Relaxed structures from a DFT study of interstitial Pt in MgAl2O4 (Fd-3m)

They can include metastable forms and reference structures, such as a clean host or a free molecule. Learned potentials proposed many of the starting structures, and made any amorphous part.

A periodic cell (Al24Mg12O48Pt, charge +4), relaxed in r2SCAN with forces of up to 0.33 eV/Å left:
85
Lattice="-8.0847 -4.0424 4.0424 -4.0424 4.0424 8.0847 -4.0424 8.0847 -4.0424" pbc="T T T"
Al -2.039 4.025 -1.994
Al -4.058 6.073 -1.978
O -5.977 6.213 -1.864
O -9.991 3.977 -0.054
O -4.196 6.235 -0.073
Al -2.069 1.997 0.006
Al -8.096 4.034 0.036
Al -6.056 6.052 0.008
O -6.123 8.055 -0.009
O -3.994 1.837 0.142
O -6.194 4.211 0.146
O -7.983 6.131 0.159
Mg -7.09 0.997 1.031
Mg -11.167 5.042 1.034
O -10.234 1.892 1.933
O -2.179 1.888 1.901
O -7.962 4.189 1.935
O -6.166 6.086 1.944
Mg -6.152 8.426 1.939
Al -2.018 0.009 1.997
Al -4.079 2.076 1.98
Al -6.055 4.06 2.036
O -8.09 8.016 1.962
O -8.223 -0.151 2.124
O -5.977 2.152 2.122
Al -8.061 6.013 2.081
O -3.96 0.107 2.228
O -4.173 3.93 2.153
O -12.284 3.962 2.19
O -9.961 6.086 2.196
Mg -5.186 -1.287 2.89
Mg -9.112 3.034 3.031
Mg -4.914 6.899 3.216
O -10.067 -0.135 3.943
O -5.975 3.949 3.93
O -8.184 6.233 3.941
O -8.211 -1.905 3.954
Al -8.223 -0.018 3.996
Al -6.16 2.112 3.981
O -4.193 2.075 3.954
O -9.98 7.959 4.04
O -5.966 0.143 4.062
Al -3.888 0.345 4.125
O -8.005 1.848 4.117
Al -4.03 3.966 4.101
Al -12.085 4.068 4.054
Al -10.098 6.021 4.127
O -6.183 8.19 4.052
O -10.224 4.135 4.204
O -11.996 5.954 4.197
Al -8.082 8.096 4.186
O -7.995 9.975 4.2
Mg -11.164 1.012 5.054
Mg -7.101 5.048 5.07
Mg -11.143 9.131 5.094
O -8.08 0.106 5.922
O -6.267 2.006 5.902
Al -8.18 2.044 6.043
O -3.976 4.075 5.998
O -12.16 4.154 5.995
O -10.233 5.929 6.012
O -7.981 8.188 6.014
Pt -6.089 0.01 6.074
O -8.246 3.919 6.15
Al -10.152 4.023 6.111
Al -12.099 6.147 6.12
Al -14.196 8.02 6.071
O -10.055 2.117 6.187
O -5.986 6.156 6.188
O -12.236 8.03 6.233
O -14.005 6.208 6.255
Mg -9.146 -1.097 7.117
Mg -5.077 2.997 7.116
Mg -9.127 7.069 7.135
O -8.223 2.118 7.981
O -10.028 3.88 8.011
Al -8.132 4.014 8.011
O -12.229 6.201 8.03
Al -10.127 1.929 8.087
O -10.224 0.029 8.208
O -6.257 4.109 8.229
Al -14.143 6.137 8.158
O -11.995 1.774 8.265
O -10.31 1.784 9.954
Al -12.175 1.935 10.133

A periodic cell (Al24Mg12O48Pt, charge +2), relaxed in r2SCAN with forces of up to 0.36 eV/Å left:
85
Lattice="-8.0847 -4.0424 4.0424 -4.0424 4.0424 8.0847 -4.0424 8.0847 -4.0424" pbc="T T T"
Al -4.076 6.05 -2.06
O -5.992 6.158 -1.972
O -4.168 6.15 -0.185
O -5.911 7.916 -0.185
O -10.042 3.891 -0.141
Al -6.087 6.022 -0.107
O -3.956 1.936 0.048
Al -2.045 2.02 -0.029
Al -8.137 4.026 -0.028
O -6.225 4.153 0.074
O -7.999 5.931 0.115
Mg -7.106 1.046 0.992
Mg -11.131 5.059 0.971
Mg -6.095 8.14 1.717
O -2.144 1.946 1.849
O -3.945 0.17 1.87
O -10.228 1.879 1.881
Al -4.056 2.096 1.903
O -7.997 4.139 1.897
O -6.179 6.062 1.888
Al -2.044 0.026 1.981
Al -6.079 4.086 1.974
Al -8.15 5.982 2.037
O -5.997 2.192 2.103
O -12.242 3.918 2.056
O -4.218 4.08 2.051
O -10.036 6.184 2.12
O -8.174 -0.073 2.173
O -8.122 7.82 2.338
Mg -4.974 -0.962 3.031
Mg -9.134 3.022 3.009
Mg -4.956 6.872 3.229
O -4.129 2.445 3.685
O -8.18 -1.838 3.95
O -10.072 -0.099 3.908
Al -12.117 4.006 3.927
O -5.991 4.052 3.902
Al -6.169 2.19 4.001
Al -4.018 4.178 4.011
Al -10.145 6.025 4.042
O -8.263 6.102 3.974
O -10.053 7.95 3.962
Al -8.279 0.033 4.055
O -7.999 1.879 4.12
O -12.048 5.914 4.14
Al -8.137 8.019 4.143
O -6.162 8.151 4.077
O -10.267 4.111 4.157
O -8.011 9.935 4.159
O -5.696 0.347 4.318
Mg -11.136 1.066 5.007
Mg -11.187 9.087 5.047
Pt -3.934 1.216 5.11
Mg -7.105 5.064 5.118
O -7.998 0.102 5.902
O -6.317 1.998 6
O -12.177 4.109 5.957
O -3.947 4.188 5.962
O -10.273 5.914 5.955
Al -12.115 6.067 6.028
O -7.978 8.155 5.955
Al -8.142 2.056 6.081
Al -10.139 4.026 6.075
O -14.258 6.087 6.09
O -12.308 7.919 6.141
Al -6.073 8.081 6.051
Al -6.16 0.017 6.157
O -10.029 2.137 6.181
O -8.256 3.945 6.166
O -5.92 6.2 6.153
Mg -9.145 7.069 7.049
Mg -9.151 -1.035 7.081
Mg -5.057 3.023 7.071
O -12.32 6.14 7.904
O -8.217 2.157 7.983
O -10.031 3.95 7.975
Al -10.057 2.048 8.141
Al -8.1 4.067 8.066
Al -14.215 6.055 8.087
O -10.19 0.154 8.202
O -6.184 4.179 8.154
O -11.906 1.93 8.308
Al -10.156 0.008 10.087
O -10.176 1.933 10.068
Al -12.08 2.044 10.173

A periodic cell (Al24Mg12O48Pt), relaxed in r2SCAN with forces of up to 0.35 eV/Å left:
85
Lattice="-8.0847 -4.0424 4.0424 -4.0424 4.0424 8.0847 -4.0424 8.0847 -4.0424" pbc="T T T"
Al -4.066 6.057 -2.069
O -5.971 6.152 -1.951
O -4.144 6.161 -0.173
O -5.896 7.93 -0.155
Al -2.032 1.959 -0.116
O -9.977 3.956 -0.06
Al -6.065 6.054 -0.05
O -3.954 1.918 0.027
Al -8.076 4.06 0.029
O -6.173 4.173 0.143
O -7.979 5.953 0.147
Mg -11.178 5.083 0.96
Mg -7.058 1.038 1.075
O -2.042 1.844 1.698
O -3.915 0.134 1.841
Mg -6.192 8.369 1.75
Al -2.019 -0.011 1.938
O -10.233 1.881 1.871
Al -3.979 2.063 1.894
O -6.196 6.101 1.933
Al -6.035 4.058 2.048
O -4.215 4.115 2.045
O -7.939 4.158 1.969
Al -8.151 6.028 2.041
O -8.248 -0.097 2.096
O -12.226 3.906 2.068
O -10.068 6.14 2.146
O -5.89 2.129 2.207
O -8.283 7.885 2.215
Mg -9.166 3.047 3
Mg -5.007 -0.849 3.146
Mg -4.924 6.918 3.177
O -3.44 2.507 3.527
O -8.252 -1.922 3.88
O -10.078 -0.136 3.861
O -8.251 6.144 3.95
O -10.079 7.951 3.949
O -5.891 3.887 3.98
Al -12.128 4.035 3.958
Al -3.942 4.117 4.048
Al -10.168 6.052 4.047
O -6.189 8.187 4.006
Al -8.235 -0.034 4.06
Al -6.252 1.974 4.102
Al -8.169 8.07 4.063
O -7.992 9.971 4.131
O -6.424 0.026 4.189
O -8.122 1.906 4.151
O -10.275 4.139 4.166
O -12.06 5.941 4.162
Pt -4.06 1.236 4.806
Mg -11.102 1.045 4.991
Mg -7.109 5.003 5.044
Mg -11.187 9.127 5.021
O -7.988 8.174 5.908
O -8.193 0.063 5.991
O -6.429 1.866 6.036
O -12.163 4.147 5.966
O -3.876 4.181 5.979
O -10.263 5.94 5.962
Al -6.083 8.063 6.013
Al -6.288 -0.043 6.097
Al -8.243 1.993 6.094
O -8.279 3.937 6.144
Al -10.158 4.047 6.082
Al -12.11 6.132 6.09
O -5.962 6.167 6.079
Al -14.11 8.143 6.106
O -10.099 2.169 6.208
O -13.956 6.217 6.237
O -12.193 8.01 6.231
Mg -5.042 2.931 6.922
Mg -9.133 7.1 7.05
Mg -9.36 -1.123 7.164
O -8.239 2.191 7.985
O -10.04 3.976 7.982
Al -8.089 4.05 8.036
O -12.205 6.2 8.03
O -6.188 4.093 8.063
Al -14.146 6.11 8.095
Al -10.065 2.089 8.192
O -10.069 0.269 8.3
O -11.931 1.908 8.294
Al -12.082 2.037 10.146
O -10.175 2.005 10.107

A periodic cell (Al24Mg12O48Pt, charge -2), relaxed in r2SCAN with forces of up to 0.19 eV/Å left:
85
Lattice="-8.0847 -4.0424 4.0424 -4.0424 4.0424 8.0847 -4.0424 8.0847 -4.0424" pbc="T T T"
Al -4.026 6.051 -2.094
O -5.914 6.113 -1.996
O -5.835 7.852 -0.268
O -4.086 6.139 -0.197
Al -2.09 1.909 -0.087
O -9.932 4.023 -0.043
Al -8.027 4.081 0.024
Al -5.988 5.992 -0.049
O -3.975 1.864 0.103
O -6.124 4.085 0.073
O -7.889 5.952 0.135
Mg -11.147 5.145 0.959
Mg -7.134 1.012 1.111
Mg -6.286 9.037 1.073
O -2.031 1.782 1.721
O -5.947 5.758 1.839
Al -1.99 -0.074 1.903
O -3.916 0.07 1.897
O -10.227 1.959 1.929
O -7.903 4.148 1.943
O -12.178 3.909 2.032
Al -5.974 3.954 2.026
Al -7.946 6.069 2.028
Al -3.92 1.952 2.091
O -4.105 3.848 2.145
O -9.973 6.197 2.122
O -8.314 -0.113 2.153
O -5.92 2.071 2.21
O -7.245 7.716 2.326
Mg -9.16 3.119 2.997
Mg -5.196 7.08 3.029
Mg -5.059 -0.862 3.217
O -3.187 2.301 3.765
O -8.333 -1.968 3.883
O -10.165 -0.158 3.904
Al -12.088 4.017 3.923
O -8.209 6.129 3.949
O -9.991 7.979 3.887
O -5.912 3.854 3.966
Al -10.109 6.1 4.009
Al -7.979 8.095 3.965
Al -8.344 -0.049 4.062
O -6.612 -0.042 4.093
Al -6.33 1.975 4.101
Al -3.937 3.98 4.091
O -10.269 4.198 4.146
O -12.095 5.98 4.133
O -7.924 9.999 4.117
O -8.212 1.924 4.158
O -6.03 8.292 4.276
Mg -11.156 9.156 4.944
Mg -11.199 0.997 5.067
Pt -4.511 0.995 5.097
Mg -7.108 4.955 5.052
O -12.159 4.225 5.908
O -10.264 5.993 5.923
O -7.98 8.186 5.888
O -8.27 0.081 5.996
O -3.906 4.176 5.985
Al -6.363 0.015 6.055
Al -8.369 2.037 6.098
O -6.637 2.015 6.113
Al -10.234 4.096 6.083
O -6.036 6.143 6.13
Al -12.084 6.194 6.099
Al -6.108 8.089 6.063
O -10.196 2.203 6.198
O -8.379 3.993 6.167
O -12.169 8.081 6.203
O -13.915 6.351 6.286
Mg -5.071 2.874 6.904
Mg -9.059 7.044 7.024
Mg -9.403 -1.075 7.142
O -8.36 2.203 8.016
O -10.118 4.002 7.987
O -12.169 6.243 8.027
Al -8.152 4.039 8.074
O -6.228 4.036 8.08
Al -14.095 6.127 8.132
O -12.084 1.933 8.224
Al -10.207 2.127 8.178
O -10.128 0.318 8.301
Al -12.183 2.031 10.114
O -10.261 2.036 10.104
Al -10.068 0.134 10.17

A periodic cell (Al24Mg12O48Pt, charge -1, atomic moments summing to 0.8 μB), relaxed in r2SCAN with forces of up to 0.54 eV/Å left:
85
Lattice="-8.0847 -4.0424 4.0424 -4.0424 4.0424 8.0847 -4.0424 8.0847 -4.0424" pbc="T T T"
Al -4.031 6.048 -2.086
O -5.918 6.119 -1.986
O -5.845 7.865 -0.26
O -4.098 6.144 -0.183
Al -2.077 1.926 -0.08
O -9.937 4.007 -0.045
Al -8.035 4.074 0.027
Al -6.004 6.005 -0.043
O -3.97 1.871 0.098
O -6.127 4.106 0.096
O -7.906 5.95 0.141
Mg -11.139 5.128 0.966
Mg -7.116 1.015 1.095
Mg -6.28 8.985 1.13
O -2.05 1.804 1.742
Al -1.998 -0.065 1.913
O -3.923 0.078 1.89
O -10.228 1.933 1.916
O -7.913 4.141 1.95
O -6.006 5.816 1.878
Al -3.944 1.973 2.05
O -12.184 3.908 2.039
Al -5.982 3.986 2.023
Al -7.971 6.046 2.041
O -8.29 -0.109 2.146
O -4.116 3.885 2.133
O -9.975 6.215 2.118
O -5.92 2.085 2.21
O -7.455 7.764 2.303
Mg -9.174 3.104 2.989
Mg -5.112 7.056 3.059
Mg -5.048 -0.892 3.182
O -3.313 2.298 3.77
O -8.307 -1.954 3.897
O -10.141 -0.157 3.898
Al -12.088 4.018 3.927
O -9.987 7.988 3.868
O -5.912 3.857 3.969
Al -10.109 6.09 4.019
O -8.214 6.125 3.96
Al -8.002 8.078 4.011
Al -8.318 -0.044 4.051
O -6.557 -0.011 4.114
Al -6.36 2.012 4.066
Al -3.948 4.016 4.081
O -10.267 4.192 4.144
O -12.087 5.981 4.132
O -7.937 9.986 4.118
O -8.207 1.921 4.152
O -6.06 8.251 4.237
Pt -4.474 1.023 5.036
Mg -11.148 9.146 4.964
Mg -11.172 1.001 5.051
Mg -7.102 4.971 5.058
O -12.164 4.222 5.91
O -10.257 5.989 5.928
O -7.982 8.179 5.902
O -8.257 0.085 5.99
O -3.906 4.174 5.983
Al -6.393 -0.004 6.066
Al -8.34 2.041 6.095
O -6.577 1.984 6.066
Al -10.216 4.09 6.079
O -6.014 6.144 6.132
Al -12.081 6.188 6.1
Al -6.098 8.079 6.054
O -10.174 2.197 6.197
O -8.351 3.975 6.162
O -12.171 8.071 6.206
O -13.921 6.339 6.28
Mg -5.064 2.904 6.935
Mg -9.071 7.054 7.04
Mg -9.382 -1.077 7.141
O -8.326 2.188 8
O -10.098 3.992 7.984
O -12.176 6.231 8.024
Al -8.142 4.039 8.072
O -6.221 4.053 8.089
Al -14.105 6.114 8.126
O -12.057 1.919 8.233
Al -10.178 2.112 8.17
O -10.132 0.29 8.288
Al -12.167 2.028 10.123
O -10.247 2.017 10.093
Al -10.069 0.116 10.167

A periodic cell (Al24Mg12O48Pt, charge +1, atomic moments summing to 0.9 μB), relaxed in r2SCAN with forces of up to 0.52 eV/Å left:
85
Lattice="-8.0847 -4.0424 4.0424 -4.0424 4.0424 8.0847 -4.0424 8.0847 -4.0424" pbc="T T T"
Al -4.073 6.061 -2.06
O -5.981 6.17 -1.941
O -4.165 6.175 -0.163
Al -2.027 1.986 -0.097
O -9.991 3.944 -0.074
O -5.933 7.957 -0.138
O -3.953 1.924 0.026
Al -8.088 4.054 0.02
Al -6.078 6.059 -0.048
O -6.181 4.176 0.138
O -7.989 5.956 0.149
Mg -7.059 1.035 1.045
Mg -11.173 5.065 0.969
O -2.066 1.883 1.732
Mg -6.181 8.335 1.782
O -3.93 0.151 1.858
O -10.238 1.885 1.874
Al -3.99 2.082 1.878
O -6.197 6.097 1.936
Al -2.033 0.009 1.955
Al -6.037 4.071 2.03
O -4.204 4.097 2.046
O -7.944 4.152 1.961
Al -8.154 6.01 2.043
O -8.225 -0.093 2.107
O -12.246 3.916 2.085
O -10.066 6.136 2.15
O -5.904 2.136 2.19
O -8.269 7.882 2.218
Mg -9.174 3.049 2.996
Mg -5.021 -0.912 3.092
Mg -4.922 6.917 3.187
O -3.549 2.458 3.572
O -8.228 -1.911 3.891
O -10.056 -0.125 3.869
Al -8.204 -0.027 4.047
Al -6.304 2.04 4.034
O -5.898 3.899 3.968
Al -12.133 4.04 3.972
Al -3.946 4.129 4.03
O -8.252 6.148 3.951
O -10.073 7.949 3.953
O -6.192 8.184 4.008
Al -10.163 6.04 4.06
Al -8.165 8.069 4.084
O -8.001 9.971 4.131
O -6.337 0.069 4.194
O -8.118 1.908 4.15
O -10.273 4.133 4.17
O -12.056 5.94 4.164
Pt -4.108 1.205 4.833
Mg -11.102 1.054 4.987
Mg -11.178 9.119 5.039
Mg -7.101 5.024 5.051
O -7.987 8.177 5.922
O -8.147 0.08 5.977
O -6.332 1.862 5.987
O -12.166 4.142 5.969
O -3.89 4.16 5.961
O -10.259 5.932 5.967
Al -6.076 8.074 6.023
Al -6.294 -0.073 6.124
Al -8.209 2.006 6.089
O -8.252 3.926 6.143
Al -10.148 4.04 6.079
Al -12.115 6.119 6.085
O -5.946 6.176 6.093
Al -14.121 8.12 6.09
O -10.075 2.161 6.202
O -13.989 6.196 6.215
O -12.21 7.996 6.218
Mg -5.054 2.983 6.988
Mg -9.29 -1.1 7.141
Mg -9.138 7.101 7.051
O -8.211 2.178 7.973
O -10.022 3.962 7.978
Al -8.088 4.055 8.042
O -12.223 6.194 8.013
O -6.191 4.123 8.094
Al -14.157 6.103 8.095
Al -10.055 2.069 8.166
O -10.095 0.235 8.266
O -11.924 1.905 8.29
Al -12.082 2.03 10.143
O -10.178 1.969 10.08

A periodic cell (Al24Mg12O48Pt, charge +3, atomic moments summing to 1 μB), relaxed in r2SCAN with forces of up to 0.25 eV/Å left:
85
Lattice="-8.0847 -4.0424 4.0424 -4.0424 4.0424 8.0847 -4.0424 8.0847 -4.0424" pbc="T T T"
Al -4.047 6.086 -2.028
O -6.062 6.19 -1.917
O -9.967 3.94 -0.072
O -4.191 6.237 -0.115
O -6.195 7.967 -0.14
Al -2.048 2.05 0
Al -6.021 5.995 0.033
O -3.961 1.911 0.127
Al -8.061 3.964 0.053
O -6.148 4.134 0.137
O -7.945 5.851 0.108
Mg -11.112 5.083 0.987
Mg -7.035 0.987 1.07
Mg -6.919 9.353 1.16
O -3.983 0.106 1.919
O -10.24 1.928 1.92
O -2.179 1.915 1.929
O -7.956 4.125 1.939
O -6.181 5.967 1.911
O -8.219 7.965 1.924
Al -10.116 0.017 2.045
Al -1.986 0.044 1.963
Al -4.061 2.127 1.991
Al -6.058 4.054 2.05
Al -8.08 5.983 2.057
O -9.975 6.161 2.123
Mg -4.374 -1.901 2.191
O -8.229 -0.084 2.154
O -5.94 2.153 2.179
O -12.273 3.959 2.154
O -4.159 3.981 2.157
Mg -9.094 3.014 3.034
Mg -5.059 7.095 3.037
Pt -4.268 -0.106 3.912
O -8.146 6.204 3.908
O -9.886 7.927 3.855
O -8.236 -1.889 3.957
O -10.043 -0.089 3.952
Al -8.153 0.007 4.041
O -4.159 2.179 3.975
O -5.965 3.97 3.96
Al -12.035 4.069 4.037
Al -10.069 6.041 4.02
Al -6.144 2.121 4.079
Al -4.069 4.114 4.069
O -12.02 5.969 4.149
Al -8.046 8.083 4.115
O -6.192 8.229 4.137
O -7.994 9.996 4.137
O -6.218 0.178 4.187
O -8.004 1.909 4.176
O -10.184 4.158 4.153
Mg -10.937 8.977 4.903
Mg -11.138 1.052 5.059
Mg -7.08 5.074 5.078
O -12.034 4.168 5.921
O -10.2 5.977 5.925
O -7.995 0.112 5.978
O -6.21 1.914 5.998
O -3.955 4.16 5.979
O -8.006 8.228 5.974
Al -6.139 -0.012 6.084
Al -8.112 2.018 6.073
Al -10.111 4.046 6.071
Al -12.072 6.09 6.077
O -9.996 2.131 6.2
O -8.2 3.917 6.178
O -5.983 6.202 6.191
O -12.196 8.124 6.175
O -13.92 6.278 6.254
Mg -9.135 -0.997 7.076
Mg -5.087 3.062 7.084
Mg -9.096 7.07 7.085
O -10.003 3.941 7.962
Al -8.119 4.08 8.024
O -12.177 6.169 7.988
Al -10.178 2.029 8.076
O -8.209 2.133 8.121
Al -14.118 6.092 8.132
O -10.249 0.108 8.219
O -12.05 1.941 8.214
O -6.223 4.165 8.205
O -10.263 1.911 9.997
Al -10.155 0.029 10.143
Al -12.144 2.055 10.135

A periodic cell (Al24Mg12O48Pt, charge +5, atomic moments summing to 0.9 μB), relaxed in r2SCAN with forces of up to 0.85 eV/Å left:
85
Lattice="-8.0847 -4.0424 4.0424 -4.0424 4.0424 8.0847 -4.0424 8.0847 -4.0424" pbc="T T T"
Al -2.038 4.026 -1.994
Al -4.059 6.075 -1.971
O -5.976 6.214 -1.862
O -9.994 3.98 -0.055
O -4.195 6.234 -0.071
Al -2.072 1.994 0.008
Al -8.095 4.041 0.034
Al -6.051 6.052 0.008
O -6.118 8.058 -0.005
O -3.994 1.837 0.139
O -6.2 4.211 0.147
O -7.983 6.137 0.16
Mg -7.089 0.996 1.02
Mg -11.171 5.039 1.035
O -10.232 1.89 1.936
O -2.181 1.886 1.9
O -7.966 4.191 1.935
O -6.166 6.091 1.948
Mg -6.148 8.421 1.943
Al -2.015 0.008 1.994
Al -4.08 2.075 1.973
Al -6.055 4.059 2.033
O -8.106 8.029 1.963
O -8.221 -0.149 2.118
O -5.983 2.148 2.118
Al -8.047 6.013 2.073
O -3.961 0.109 2.229
O -4.176 3.928 2.156
O -12.281 3.962 2.192
O -9.958 6.113 2.196
Mg -5.182 -1.287 2.884
Mg -9.111 3.032 3.037
Mg -4.903 6.899 3.215
O -10.062 -0.137 3.943
O -5.981 3.945 3.933
O -8.193 6.244 3.931
O -8.208 -1.907 3.951
Al -8.225 -0.03 3.981
Al -6.151 2.113 3.966
O -4.2 2.07 3.955
O -9.977 7.959 4.017
O -6.18 8.191 4.05
O -5.975 0.13 4.079
Al -3.872 0.344 4.116
O -7.994 1.832 4.13
Al -4.036 3.957 4.097
Al -12.085 4.065 4.054
Al -10.104 6.011 4.137
O -10.221 4.136 4.205
O -11.994 5.957 4.196
Al -8.068 8.103 4.191
O -7.993 9.976 4.201
Mg -11.169 1.007 5.054
Mg -7.105 5.052 5.069
Mg -11.14 9.139 5.099
O -8.061 0.108 5.926
O -6.273 1.984 5.901
O -3.977 4.067 5.998
O -12.157 4.161 5.995
O -10.23 5.935 6.011
O -7.979 8.187 6.012
Pt -6.102 0.016 6.083
Al -8.195 2.055 6.058
O -8.247 3.918 6.148
Al -10.154 4.025 6.113
Al -12.091 6.149 6.112
Al -14.193 8.027 6.073
O -10.057 2.112 6.188
O -5.981 6.157 6.186
O -12.236 8.031 6.227
O -14.006 6.213 6.255
Mg -9.156 -1.109 7.119
Mg -5.079 3 7.124
Mg -9.125 7.073 7.139
O -8.223 2.116 7.982
O -10.028 3.877 8.01
Al -8.133 4.018 8.012
O -12.24 6.205 8.02
Al -10.124 1.931 8.088
O -10.227 0.026 8.211
O -6.259 4.108 8.226
Al -14.151 6.141 8.168
O -11.993 1.766 8.27
O -10.311 1.784 9.954
Al -12.176 1.932 10.135

A periodic cell (Al24Mg12O48Pt, charge +4), relaxed in r2SCAN with forces of up to 0.17 eV/Å left:
85
Lattice="-8.0847 -4.0424 4.0424 -4.0424 4.0424 8.0847 -4.0424 8.0847 -4.0424" pbc="T T T"
Al -4.076 5.976 -2.012
Al -6.051 8.076 -2.026
O -5.941 6.159 -1.896
Al -8.093 4.02 -0.082
O -4.176 6.137 -0.1
O -5.973 7.967 -0.121
O -3.903 1.879 -0.05
Al -1.972 2.036 0.003
Al -6.089 6.066 0.014
O -9.968 3.887 0.074
O -8.01 5.909 0.125
O -6.261 4.174 0.174
Mg -11.228 5.163 0.891
Mg -7.047 1.015 1.026
Mg -7.074 9.09 1.037
O -3.912 0.127 1.94
O -10.279 1.816 1.897
O -2.109 1.905 1.892
O -6.186 5.937 1.917
Al -10.032 0.002 2.022
Al -3.996 2.022 2.043
Al -5.975 4.03 1.999
Al -8.054 6.097 1.969
Al -10.107 8.049 2.007
O -8.16 -0.095 2.112
O -5.88 2.118 2.103
O -4.122 3.934 2.142
O -7.971 4.123 2.052
O -9.985 6.033 2.145
O -8.203 7.923 2.15
Mg -9.908 3.61 2.245
O -12.082 3.907 2.177
Mg -5.048 -1.027 3.014
Mg -5.064 7.013 3.073
O -8.211 -1.869 3.872
O -9.978 -0.098 3.927
O -6.03 3.857 3.898
O -8.207 6 3.938
O -9.977 7.911 3.925
Al -8.089 -0.013 3.997
Al -5.956 1.93 4.049
O -4.116 2.151 3.95
Al -8.088 8.149 4.017
O -6.171 0.078 4.147
Al -12.225 3.99 4.087
Pt -8.018 3.958 4.06
Al -3.958 4.044 4.062
Al -10.173 6.087 4.052
O -6.206 8.16 4.132
O -7.888 1.97 4.206
O -10.068 4.113 4.174
O -12 5.879 4.179
O -8.011 9.976 4.165
Mg -11.091 9.077 5.049
Mg -11.062 1.029 5.055
O -7.958 0.063 5.931
Mg -7.694 5.849 5.861
O -8.012 8.007 5.935
O -6.138 1.848 5.971
O -12 4.107 5.954
O -3.895 4.138 5.958
O -10.122 5.905 5.96
Al -8.039 1.915 6.144
O -8.169 3.905 6.072
Al -12.141 6.026 6.085
O -9.94 2.112 6.203
Al -10.16 3.972 6.152
O -14.04 6.17 6.203
O -5.899 6.194 6.167
O -12.229 7.943 6.164
Mg -5.064 3.043 7.047
Mg -9.079 -1.045 7.081
Mg -9.252 7.144 7.215
O -8.142 2.142 7.986
O -9.928 3.924 7.989
O -12.214 6.159 7.969
Al -10.071 1.992 8.109
Al -14.156 5.991 8.069
O -10.161 0.09 8.196
O -11.972 1.883 8.188
Al -8.045 4.004 8.195
O -6.146 4.146 8.216
O -10.192 1.873 10.009
Al -10.099 -0.021 10.079
Al -12.122 2.016 10.071

A periodic cell (Al24Mg12O48Pt, charge +3, atomic moments summing to 1 μB), relaxed in r2SCAN with forces of up to 0.25 eV/Å left:
85
Lattice="-8.0847 -4.0424 4.0424 -4.0424 4.0424 8.0847 -4.0424 8.0847 -4.0424" pbc="T T T"
Al -4.039 6.019 -1.99
Al -6.002 8.028 -2.002
O -5.923 6.135 -1.898
O -9.983 4.097 -0.161
Al -8.009 4.027 -0.056
O -4.116 6.141 -0.088
O -5.923 7.943 -0.094
Al -1.954 1.985 -0.032
Al -6.033 6.053 -0.003
O -3.828 1.894 0.067
O -6.124 4.132 0.123
O -7.907 5.894 0.159
Mg -7.063 9.048 0.976
Mg -11.267 4.926 1.092
Mg -7.821 1.762 1.631
O -3.787 0.138 1.83
Pt -5.952 -0.006 1.913
O -10.072 1.904 1.897
O -1.991 1.892 1.873
O -7.914 3.969 1.905
O -6.15 5.941 1.944
O -9.976 6.173 1.946
Al -3.87 2.033 1.976
Al -5.979 4.099 1.993
Al -8.024 6.061 2.035
O -8.225 -0.124 2.098
O -5.872 2.035 2.097
O -4.101 3.897 2.094
O -8.195 7.975 2.13
Al -10.07 8.091 2.08
O -12.216 3.843 2.21
Mg -5.01 7.092 3.045
Mg -9.192 3.143 3.159
Mg -5.661 -1.827 3.787
O -8.04 -1.91 3.867
O -9.963 -0.148 3.913
O -4.086 2.126 3.887
O -5.901 3.911 3.879
O -8.219 6.137 3.895
O -9.99 7.954 3.926
Al -8.125 -0.008 4.038
O -6.151 0.103 3.983
O -7.92 1.901 4.004
Al -3.979 4.027 3.994
Al -8.07 8.073 4.039
Al -5.965 2.058 4.05
Al -12.135 4.024 4.096
Al -10.111 6.08 4.092
O -6.183 8.169 4.147
O -10.247 4.217 4.19
O -11.999 5.957 4.157
O -7.935 10.002 4.179
Mg -11.078 0.99 5.034
Mg -7.042 5.047 4.994
Mg -11.101 9.104 5.066
O -7.907 0.115 5.882
O -6.12 1.882 5.885
O -3.868 4.15 5.903
Al -8.035 2.029 6.012
O -11.986 4.158 5.982
O -10.196 5.965 5.981
Al -14.112 7.998 5.998
Al -6.098 8.035 6.04
O -7.951 8.181 5.955
O -9.939 2.146 6.112
O -8.149 3.924 6.119
Al -10.089 4.081 6.069
Al -12.103 6.049 6.069
O -5.918 6.138 6.142
O -12.234 7.97 6.144
O -14.053 6.158 6.165
Mg -4.973 2.994 7.024
Mg -9.014 -1.007 7.056
Mg -9.059 7.042 7.103
O -8.11 2.101 7.897
O -12.282 6.208 7.933
Al -10.029 1.954 7.971
O -9.849 3.871 7.996
Al -7.91 4.021 8.001
Al -14.161 6.036 8.038
O -11.954 1.885 8.14
O -10.151 0.105 8.161
O -6.035 4.13 8.16
O -10.192 1.987 9.934
Al -12.162 1.976 10.013
